Computed values

DFT (PBEsol) run on Au2PtTi in P4/mmm, #123 finished: transverse speed of sound in a polycrystal = 1.575 km/s, elastic Debye temperature = 210.4 K
r2SCAN meta-GGA run on Ba4AsI5 in C2/m (remark: doubtful) finished: hole mass (harmonic mean over directions) = 1.012 m_e
r2SCAN meta-GGA run on CdZnMg2Se4 in Cm, #8 (remark: without LO-TO splitting) finished: highest zone-center phonon frequency = 298 cm⁻¹
r2SCAN+D3(BJ)-ATM run on Zn2Sc in P6/mmm, #191 finished: density of states within about 0.4 eV of the Fermi level = 0.610 states/eV per atom, Drude plasma energy (mean over directions) = 5.688 eV, Drude plasma energy (in the basal plane) = 4.877 eV, Drude plasma energy (along c) = 7.035 eV, resistivity times mean free path, ρλ (mean over directions) = 9.881 10⁻¹⁶ Ω m², resistivity times mean free path, ρλ (in the basal plane) = 12.95 10⁻¹⁶ Ω m²
r2SCAN+rVV10 run on AlS in P6_3/mmc, #194 finished: volume = 22 Å³ per atom
MVS run on InSb2Se in P-1 finished: mean electron effective mass = 0.27 electron masses
DSH run on RbCsSbF5 in Amm2, #38 finished: computed band gap = 8.6 eV
r2SCAN meta-GGA run on chalcopyrite AlAgSe2 in I-42d, #122 finished: volume = 25 Å³ per atom [observed: volume 23.83 Å³/atom (diffraction)]